Calculated properties

Calculations on cubic perovskite CsMgF₃ (under uniaxial strain of -3% in the [111] direction) with PBE+D3(BJ) yield a mean electron mass of 0.44 electron masses.
Experiment gives FeGe (P6/mmm) an ordered moment of 1.5 μB (B35-type hexagonal kagome (CoSn type), single crystal, for Fe, neutron scattering). Calculations on hexagonal FeGe (P6/mmm) with DFT (LDA) yield a density of states within about 0.2 eV of the Fermi level of 0.765 states/eV per atom, a spin polarisation near the Fermi level of -55.79 % and a largest spin moment on one atom of 1.379 μB.
With DFT (PBEsol), we obtain for monoclinic ordered Sn₀.₂₅Ge₀.₂₅Si₀.₅O₂ (Pm) (under uniaxial strain of +0.8% in the [001] direction) a volume of 9.3 Å³ per atom.
Calculations on cubic ordered Na₀.₅Li₀.₅Ti₂O₄ (F4̄3m) with DFT (PBEsol) yield a density of states within about 0.4 eV of the Fermi level of 0.345 states/eV per atom.
With DFT (PBEsol), we obtain for tetragonal ordered SrTi₀.₅Zr₀.₅O₃ (P4/mmm) a volume of 13.0 Å³ per atom.
With DFT (PBE), we obtain for monoclinic AlTaO₄ (aluminum tantalum oxide) (C2/m) ((001)-plane biaxial strain: -2%) a mean electron mass of 1.10 electron masses.
With HSE06@PBE, we obtain for pyrargyrite Ag3SbS3 (R3c) (+1.2% biaxial strain in the (0001) plane) a calculated smallest direct gap of 1.664 eV.
Calculations on GaAl2As3 (I-4m2) (-1% uniaxial strain along [001]) with DFT (PBEsol) yield a mean electron mass of 0.10 electron masses.
Calculations on a nanosheet of NbReS₄ (niobium rhenium sulfide) (in-plane strain: +0.8%, biaxial) with DFT (r2SCAN) (remark: doubtful: the k-points may have missed a band edge, or a crossing of bands) yield a mean electron mass of 0.81 electron masses.
Calculations on Ta2NbP3 (P-62c) with DFT (r2SCAN) yield a volume of 17.9 Å³ per atom.
Experiment gives MoN (phase not stated) a formation enthalpy of -17 kcal/mol. Calculations on delta-MoN (P63mc) with PET-OMAD-S (machine-learned potential) (remark: doubtful: it includes the strain energy of another functional's geometry) yield an energy of formation of -0.63 eV per atom.
With rev-vdW-DF2, we obtain for orthorhombic ScB₃N₄ (Imm2) (using the AlB₃N₄ cell parameters) a calculated band gap of 0.00 eV.